First-principles data

formula, space group, case, method, result, experimental value
Li₃FeN₂, #72, +1.2% uniaxial deformation along [010], PBEsol, cell parameter a 4.749 Å; lattice parameter b 9.512 Å; lattice parameter c 4.608 Å; calculated density 3.340 g cm⁻³; mean nearest-neighbour (NN) spacing 1.979 Å; minimum first-shell distance around N 1.891 Å, "Li3FeN2 (Ibam): a = 4.872, b = 9.677, c = 4.792 Å (powder, X-ray diffraction, on the paper's own axes)"
Ba2BiTaO6, R-3, -1% biaxial strain in the (0001) plane, PBEsol, cell parameter a 6.027 Å; lattice parameter c 14.81 Å; calculated density 8.133 g cm⁻³; mean nearest-neighbour (NN) spacing 2.165 Å; minimum first-shell distance around Ba 2.694 Å; d_max from Ba to its first coordination shell 3.057 Å, -
Ga3P2As, Cm, Imm2 order, PBEsol, cell parameter a 6.747 Å; lattice parameter b 11.68 Å; lattice parameter c 3.894 Å; calculated density 4.584 g cm⁻³; mean nearest-neighbour (NN) spacing 2.367 Å, -
Li4VF8, P2, -, PBE+U, cell parameter a 5.102 Å; lattice parameter b 6.183 Å; lattice parameter c 5.201 Å; lattice angle β of the conventional cell 109.4 degrees, -
MgZn₂O₃, #12, -0.8% uniaxial deformation along [100], PBEsol, cell parameter a 15.49 Å; lattice parameter b 3.016 Å; lattice parameter c 5.210 Å; calculated density 5.863 g cm⁻³; mean nearest-neighbour (NN) spacing 2.110 Å; minimum first-shell distance around Mg 2.098 Å, -
PtAu, #187, -1% uniaxial deformation along [0001], r2SCAN, cell parameter a 2.812 Å; lattice parameter c 4.781 Å; calculated density 19.89 g cm⁻³; mean nearest-neighbour (NN) spacing 2.812 Å; minimum first-shell distance around Au 2.812 Å; d_max from Au to its first coordination shell 2.889 Å, -
MgCdZn2O4, P3m1, -, PBEsol, cell parameter a 3.312 Å; lattice parameter c 21.68 Å; calculated density 5.344 g cm⁻³; mean nearest-neighbour (NN) spacing 1.991 Å; minimum first-shell distance around Mg 1.959 Å; d_max from Mg to its first coordination shell 1.995 Å, -
Ag₂In₂SSe₃, #5, -2.25% uniaxial deformation along [100], LDA, cell parameter a 12.72 Å; lattice parameter b 6.026 Å; lattice parameter c 5.932 Å; calculated density 5.834 g cm⁻³; mean nearest-neighbour (NN) spacing 2.500 Å; minimum first-shell distance around S 2.441 Å, -
CdZn₅O₆, #8, -1.2% (100) biaxial strain, LDA, cell parameter a 17.08 Å; lattice parameter b 3.186 Å; lattice parameter c 5.558 Å; calculated density 6.217 g cm⁻³; mean nearest-neighbour (NN) spacing 1.953 Å; minimum first-shell distance around O 1.911 Å, -
Co₂Pd₂Mn, #160, -2.4% (0001) biaxial strain, PBEsol, cell parameter a 2.604 Å; lattice parameter c 31.70 Å; calculated density 10.32 g cm⁻³; mean nearest-neighbour (NN) spacing 2.506 Å; minimum first-shell distance around Co 2.404 Å; d_max from Co to its first coordination shell 2.615 Å, -
BaSrO20, P422, -2% uniaxial strain along [110], PBE+D3(BJ), cell parameter a 5.693 Å; lattice parameter c 9.168 Å; calculated density 3.046 g cm⁻³; mean nearest-neighbour (NN) spacing 1.399 Å; minimum first-shell distance around O 1.233 Å; d_max from O to its first coordination shell 1.277 Å, -
CaFe2O4, Cmcm, -1% uniaxial strain along [001], PBEsol, cell parameter a 3.068 Å; lattice parameter b 9.567 Å; lattice parameter c 9.635 Å; calculated density 5.067 g cm⁻³; mean nearest-neighbour (NN) spacing 1.976 Å; minimum first-shell distance around O 1.877 Å, unstrained CaFe2O4 (Pnma): density = 4.68 g/cm³
perovskite MgCNi₃, -, -, PBEsol, cell parameter a 3.774 Å; calculated density 6.563 g cm⁻³; mean nearest-neighbour (NN) spacing 2.043 Å; minimum first-shell distance around Ni 1.887 Å; d_max from Ni to its first coordination shell 1.887 Å, "a = 3.806 Å (cubic antiperovskite, powder)"
sulvanite-type Cu₃TaTe₄, -, -, PBEsol, cell parameter a 5.863 Å; calculated density 7.268 g cm⁻³; mean nearest-neighbour (NN) spacing 2.587 Å, "a = 5.928 Å (powder, X-ray diffraction)"
HfPtSe4, P2/m, -1.5% biaxial strain in the (100) plane, PBE+D3(BJ), cell parameter a 5.956 Å; lattice parameter b 3.687 Å; lattice parameter c 6.020 Å; calculated density 8.668 g cm⁻³; mean nearest-neighbour (NN) spacing 2.571 Å; minimum first-shell distance around Hf 2.644 Å, -
Tb₃Fe₇C₂, #194, -, PBE, cell parameter a 5.147 Å; lattice parameter c 13.97 Å, -
Fe₂Au₇Cu₁₉, #99, -, PBE, cell parameter a 3.772 Å; lattice parameter c 26.64 Å, -
BiFeS₃, #160, at 2 GPa, PBEsol, cell parameter a 6.424 Å; lattice parameter c 7.982 Å; calculated density 6.304 g cm⁻³; mean nearest-neighbour (NN) spacing 2.307 Å; minimum first-shell distance around Fe 2.227 Å; d_max from Fe to its first coordination shell 2.365 Å, -
Ga₄TeSeS₂, #156, +1% uniaxial deformation along [11̄00], PBE+D3(BJ), cell parameter a 3.802 Å; lattice parameter c 15.70 Å; calculated density 4.673 g cm⁻³; mean nearest-neighbour (NN) spacing 2.449 Å; minimum first-shell distance around Se 2.484 Å; d_max from Se to its first coordination shell 2.491 Å, -
AgCu11Al4, P-4m2, at 9 GPa, PBE, cell parameter a 3.617 Å; lattice parameter c 14.96 Å; calculated density 7.762 g cm⁻³; mean nearest-neighbour (NN) spacing 2.558 Å; minimum first-shell distance around Ag 2.558 Å; d_max from Ag to its first coordination shell 2.694 Å, -
Na3TaNb2O9, P-3m1, -, PBE, cell parameter a 5.623 Å; lattice parameter c 6.887 Å; calculated density 5.105 g cm⁻³; mean nearest-neighbour (NN) spacing 2.150 Å; minimum first-shell distance around Na 2.801 Å; d_max from Na to its first coordination shell 2.823 Å, -
MgSnN₂, #156, -, PBE, cell parameter a 3.453 Å; lattice parameter c 5.596 Å; calculated density 4.916 g cm⁻³; mean nearest-neighbour (NN) spacing 2.065 Å; minimum first-shell distance around Sn 2.012 Å; d_max from Sn to its first coordination shell 2.159 Å, -
Ge₂TeSe, #26, -, rVV10, cell parameter a 4.134 Å; lattice parameter b 4.546 Å; lattice parameter c 11.81 Å; calculated density 5.265 g cm⁻³; mean nearest-neighbour (NN) spacing 2.668 Å; minimum first-shell distance around Ge 2.586 Å, -
21R-SiC, R3m, -1% uniaxial strain along [0001], PBEsol, cell parameter a 3.084 Å; lattice parameter c 52.37 Å; calculated density 3.242 g cm⁻³; mean nearest-neighbour (NN) spacing 1.878 Å; minimum first-shell distance around Si 1.876 Å; d_max from Si to its first coordination shell 1.885 Å, "unstrained SiC (21R, R3m): a = 3.08, c = 52.89 Å; unstrained SiC (alpha, wurtzite, P63mc): density = 3.21 g/cm³ (300 K)"